sodium yttrium double molybdate (I-4) by DFT-HSE06 => volume 12.7 Å³/atom
Ti3N2H (Immm) by DFT-r2SCAN => electrical resistivity of a square nanowire 8 nm wide at room temperature (r2SCAN) 18.8 μΩ cm
InPdBa (P213) by PBEsol with the coupling to phonons => Sommerfeld coefficient 5.27 mJ/(mol K²)
Al18W2Sc2Th (Fd-3m) by DFT-r2SCAN => volume 17.0 Å³/atom
In2Se2S (I41md) by DFT-r2SCAN => ΔEf -0.66 eV/atom
Ti3Mo2In (P4/mmm) by anisotropic Eliashberg theory in PBEsol => superconducting transition temperature from anisotropic Eliashberg theory 3.5 K
PtNa2H4 (I4/mmm) by DFT-r2SCAN => volume 12.9 Å³/atom; vs observed: volume 13.49 Å³/atom (diffraction)
Sn7Rh3 (Im-3m) by a learned potential, at 300 K with vibrations, on a structure that the potential relaxed and DFT didn't => mean atomic volume at room temperature from a machine-learned force field with lattice vibrations 20.51 Å³/atom